DFT results

intermetallic MgPb (space group No. 166)
functional: PBE
DOS near EF (about ±0.2 eV): 0.319 states/eV per atom
mean carrier speed at the Fermi energy: 11.62 10⁵ m/s

intermetallic LaGa2 (space group No. 191)
functional: PBEsol
theoretical Eg: 0.0 eV
expt.: band gap 0 eV (a metal, no gap)

cinnabar-type HgSe (space group P3121), +1.5% biaxial strain in the (10-10) plane
functional: HSE06@PBE
theoretical Eg: 1.1 eV
expt.: unstrained HgSe (F-43m): band gap 0.0 eV (zero-gap material)

WNb (space group Imma)
functional: PBEsol
DOS near EF (about ±0.2 eV): 0.616 states/eV per atom
mean carrier speed at the Fermi energy: 6.610 10⁵ m/s

Fe2RhCo (space group Cmmm), +1.5% biaxial strain in the (100) plane, other dimensions held
functional: PBE
DOS near EF (about ±0.2 eV): 0.830 states/eV per atom
degree of spin polarisation around EF: -68.55 %
max. atomic spin moment ms: 3.034 Bohr magnetons

Sn3PbSeS3 (space group No. 221)
functional: r²SCAN+rVV10+SOC
theoretical Eg: 0.0 eV

intermetallic Fe2PtNi (space group No. 47), (001)-plane biaxial strain: +1%
functional: EAM (force field)
volume: 12 Å³/atom

Cd4Ga2O7 (space group P63/mmc)
functional: SevenNet-l3i5 (machine-learned potential)
softest optical mode frequency at q = 0 (negative if unstable): 12.49 cm⁻¹

ordered Mg0.75Zn0.25F2 (space group No. 71)
functional: PBEsol
ρ_calc: 3.620 g/cc
mean nearest-neighbor separation: 1.992 Å
lattice parameter a: 6.570 Å
lattice constant b: 6.586 Å
c-axis length: 12.31 Å

brucite-type H2CoO2, (0001)-plane biaxial strain: -1%
functional: LDA+U
degree of spin polarisation around EF: -100 %
max. atomic spin moment ms: 2.653 Bohr magnetons

fcc Au
functional: WC
DOS near EF (about ±0.2 eV): 0.279 states/eV per atom
mean carrier speed at the Fermi energy: 13.67 10⁵ m/s
arithmetic mean of the Voigt and Reuss shear moduli: 26.20 GPa
Young's modulus E in the Hill approximation: 74.69 GPa
C11: 180.8 GPa
C12: 159.6 GPa
expt.: shear modulus 27 GPa (approximate value), Young's modulus 80 GPa (fcc, 293 K), C11 192.9 GPa (fcc, single crystal, 298 K, adiabatic), C12 166 GPa (single crystal)

WMoS2Se2 (space group Cm), +1% biaxial strain in the (100) plane
functional: LDA
volume: 19 Å³/atom

LuScSi2O7 (space group No. 5), shear strain of +5.4% between the [010] and [001] directions
functional: PBEsol
me*: 2.18 m_e

SnSi2 (space group Imm2), +3.38% shear strain between [010] and [001]
functional: rev-vdW-DF2
harmonic average of the effective mass of holes over crystal directions: 0.127 m_e
strain energy: 4.847 meV per atom
shear stress σs: 1.819 GPa

silver lithium chloride (AgLiCl2) (space group No. 166), +1% axial strain in the [0001] direction
functional: PBEsol
strain energy: 0.139 meV per atom
uniaxial stress σ (positive in tension): 0.326 GPa

MgAl2H8, sheet
functional: HSE06
ionisation energy: 8.7 eV

MgPbSSe (space group R3m), -2.4% biaxial strain in the (11-20) plane, other dimensions held
functional: PBE
softest optical mode frequency at q = 0 (negative if unstable): 74.95 cm⁻¹

aluminum calcium sulfide (Al2CaS4) (space group No. 227)
functional: PBEsol
theoretical direct gap Eg,dir: 2.559 eV
expt.: Al2CaS4 (Fddd): band gap 4.63 eV (single crystal, 300 K, optical energy gap)

Nb2Ti6Si7Ge (space group No. 47), P = 6 GPa
functional: PBEsol
volume: 14 Å³/atom

gold aluminum bromide (AuAlBr4) (space group No. 166)
functional: PBE+D3(BJ)
theoretical Eg: 0.0 eV

tin oxide (SnO) (space group No. 36)
functional: r2SCAN
remark: doubtful: it includes the strain energy of another functional's geometry
enthalpy of formation: -1.3 eV per atom
expt.: SnO (P4/nmm): formation enthalpy -285.8 kJ/mol, or -1.481 eV/atom (298 K, Barin thermochemical tables)

potassium bromide (KBr) (space group No. 225), using the RbBr cell parameters
functional: WC
remark: without LO-TO splitting
maximum zone-center phonon frequency (no LO-TO splitting): 73 cm⁻¹
expt.: KBr (Fm-3m): highest zone-centre phonon 115 cm⁻¹ (film, far-infrared transmission)

YSc2In2N5 (space group R3m), +1.5% uniaxial strain along [1-100]
functional: PBE
volume: 13 Å³/atom

ZrTi2TaVN5 (space group No. 44)
functional: PBE
lattice parameter a: 3.074 Å
lattice constant b: 4.357 Å
c-axis length: 15.34 Å
ρ_calc: 7.902 g/cc
mean nearest-neighbor separation: 2.141 Å
shortest Ta–neighbor distance in the first coordination shell: 2.156 Å

SrSbSe2F (space group No. 129), under biaxial strain of +2.4% in the (001) plane, other dimensions fixed
functional: SevenNet-l3i5+D3(BJ) (machine-learned potential)
strain energy: 11.40 meV per atom
avg. in-plane stress (+ = tension): 3.005 GPa

Cd7Ge (space group P4/mmm)
functional: PBEsol
volume: 21 Å³/atom

strontium calcium hafnium oxide (SrCaHf2O6) (space group No. 225)
functional: HSE03
theoretical direct gap Eg,dir: 5.032 eV

PdCl2 (space group P42/mnm)
functional: PBE0
theoretical Eg: 0.0 eV

lead tin sulfide (Pb2SnS4) (space group No. 40)
functional: HSE06@PBE
theoretical Eg: 2.4 eV

K2PtC2 (space group P-3m1), -2% biaxial strain in the (0001) plane
functional: PBE
out-of-plane strain normal to (0001): 0.130 %

4H-Si
functional: GFN1-xTB (tight binding)
volume: 22 Å³/atom
expt.: Si (Fd-3m): volume 20.02 Å³/atom (298 K, diffraction)

ordered Ge0.7Si0.3 (space group No. 160)
functional: PBE
remark: doubtful
me*: 0.05 m_e